First-principles data

Compound & Symmetry & Case & Method & Remark & Result & experiment \\
\hline
Al2PAs & R3m, No. 160 & Se incorporated on the P sublattice (SeP), substitution level 1/7 & PBE+D3(BJ) & - & theoretical largest energy gap near the Fermi level 1.404 eV; theoretical ε(lowest unoccupied) − ε(highest occupied) 0.000 eV & - \\
BaBe3O4 & P-62c, No. 190 & neutral missing Be atom (VBe) (3-fold site), 64-atom simulation cell & PBE0@PBE & - & theoretical largest energy gap near the Fermi level 4.204 eV; theoretical ε(lowest unoccupied) − ε(highest occupied) 2.193 eV; net spin magnetic moment per cell 2 μ_B; maximum site-projected spin moment 0.294 μ_B & - \\
wurtzite BeO & P63mc & - & PBEsol & - & theoretical largest energy gap near the Fermi level 7.514 eV; theoretical ε(lowest unoccupied) − ε(highest occupied) 7.514 eV & band gap 10.6 eV \\
Al5B2P7 & Cm, No. 8 & In incorporated on the Al sublattice (InAl) (site 1 of 3), substitution level 1/10 & PBEsol & doubtful: it relaxed to a cell whose proportions differ from the given one's by over 8% & theoretical largest energy gap near the Fermi level 0.688 eV; theoretical ε(lowest unoccupied) − ε(highest occupied) 0.688 eV & - \\
SnSi7C8 & R3m, No. 160 & - & TPSS & - & theoretical largest energy gap near the Fermi level 0.493 eV; theoretical ε(lowest unoccupied) − ε(highest occupied) 0.493 eV & - \\
SiCO4 & C2221 & - & RPBE & - & theoretical largest energy gap near the Fermi level 6.769 eV; theoretical ε(lowest unoccupied) − ε(highest occupied) 6.769 eV & - \\
caesium lithium sulphate & P63, No. 173 & Ba incorporated on the Cs sublattice (BaCs), substitution level 1/4 & rSCAN & - & theoretical largest energy gap near the Fermi level 4.041 eV; theoretical ε(lowest unoccupied) − ε(highest occupied) 0.397 eV & - \\
nickel(II) tungstate & P2/c, No. 13 & neutral missing Ni atom (VNi), 24-atom simulation cell & LDA & not the ground state; doubtful & theoretical largest energy gap near the Fermi level 1.181 eV & NiWO4 (P2/c): optical gap 3.0 eV (from a Tauc plot that assumes an indirect gap, at room temperature, by optical absorption, on a platelet of compacted powder) \\